First-principles data

- Ag2CuSn [P21/m], +1.2% biaxial strain in the (001) plane: PBE cell volume per atom 18 A^3/atom
- titanium(IV) oxide (TiO2) [Pnma, No. 62]: Buckingham (force field) (remark: doubtful: it relaxed to a cell whose proportions differ from the given one's by over 8%) cell volume per atom 17 A^3/atom; vs measured: TiO2 (P42/mnm): volume 10.38 Å³/atom (diffraction)
- wurtzite indium mononitride: SevenNet-l3i5+D3(BJ) (machine-learned potential) cell volume per atom 16 A^3/atom; vs measured: volume 15.39 Å³/atom (diffraction)
- Cd3Ge [Fm-3m, No. 225]: PBEsol cell volume per atom 21 A^3/atom
- Ga3PAsSb [Cm]: PBEsol cell volume per atom 24 A^3/atom
- platinum disulphide (PtS2) [Pnnm, No. 58]: PBEsol cell volume per atom 18 A^3/atom; vs measured: PtS2 (P-3m1): volume 18.26 Å³/atom (diffraction)
- frankdicksonite (barium difluoride), -3% (110) biaxial strain: PW91 cell volume per atom 20 A^3/atom; vs measured: unstrained BaF2 (Fm-3m): volume 19.86 Å³/atom (diffraction)
- Zr2WMoS8 [P3m1, No. 156]: GFN1-xTB (tight binding) (remark: doubtful: it relaxed to a cell whose proportions differ from the given one's by over 8%) cell volume per atom 19 A^3/atom
- rutile niobium(IV) oxide: MACE-MPA-0 (machine-learned potential) cell volume per atom 12 A^3/atom; vs measured: NbO2 (I41/a): volume 11.71 Å³/atom (diffraction)
- elpasolite dipotassium sodium aluminum hexafluoride: revPBE+D3(BJ) cell volume per atom 14 A^3/atom; vs measured: volume 13.36 Å³/atom (diffraction)
- InGaAl2N4 [P-42m, No. 111]: PET-OMat-S (machine-learned potential) cell volume per atom 12 A^3/atom
- Hf3ZrNb2N6 [P3m1]: PET-MAD-S 1.6 (machine-learned potential) cell volume per atom 11 A^3/atom
- NbWMo2S8 [Pmm2, No. 25]: rev-vdW-DF2 cell volume per atom 18 A^3/atom
- GaBNAs [P-6m2, No. 187], under 1.5 GPa: PET-MAD-S 1.6+D3(BJ) (machine-learned potential) cell volume per atom 16 A^3/atom
- PdNiGe2 [Pmn21, No. 31], +1% [001] uniaxial strain: r2SCAN cell volume per atom 15 A^3/atom
- TiCoCu2 [P4mm, No. 99], +0.5% (001) biaxial strain: MACE-MPA-0 (machine-learned potential) cell volume per atom 13 A^3/atom
- Ba2ZrTiO6 [Fm-3m, No. 225], under 2.5 GPa: rigid-ion Morse (force field) cell volume per atom 14 A^3/atom
- ZnLa2P2Te [P-6m2, No. 187]: PBE cell volume per atom 34 A^3/atom
- SnSi5 [Imm2], at 0.5 GPa: PBEsol cell volume per atom 22 A^3/atom
- GaAl3N4 [P-43m, No. 215], under 12 GPa: CHGNet 0.3.0 (machine-learned potential) cell volume per atom 10 A^3/atom
- In3Ga2P2As3 [R3m], +0.5% biaxial strain in the (0001) plane: r2SCAN cell volume per atom 25 A^3/atom
- GaAl4P4As [R3m, No. 160]: GFN1-xTB (tight binding) cell volume per atom 22 A^3/atom
- HfPtSe2Te2 [P2/m], at 3 GPa: PBEsol cell volume per atom 23 A^3/atom
- Sn4Se5S3 [Cm, No. 8]: PET-MAD-S 1.6 (machine-learned potential) cell volume per atom 26 A^3/atom
- Sc2ZnO4 [R3m, No. 160]: rigid-ion Morse (force field) cell volume per atom 12 A^3/atom
- GeBi2Te4 [I-4m2, No. 119]: PBE cell volume per atom 34 A^3/atom; vs measured: GeBi2Te4 (R-3m): volume 29.61 Å³/atom (diffraction)
- CaCdCr2O6 [Pmc21, No. 26]: PBE+U cell volume per atom 11 A^3/atom
- zirconium(IV) telluride (ZrTe2) [P63/mmc, No. 194]: PBE+D3(BJ) cell volume per atom 29 A^3/atom
- InAl3P2As2 [Fmm2, No. 42]: PBEsol cell volume per atom 23 A^3/atom
- HfZr3S2Se6 [Pm], -1.5% uniaxial strain along [010]: GFN1-xTB (tight binding) (remark: doubtful: it relaxed to a cell whose proportions differ from the given one's by over 8%) cell volume per atom 24 A^3/atom
- trinickel boride (Ni3B) [Pnma, No. 62]: PBEsol cell volume per atom 9 A^3/atom; vs measured: volume 9.48 Å³/atom (293 K, diffraction)
- W2PtNi [Pmmm, No. 47]: PBE cell volume per atom 15 A^3/atom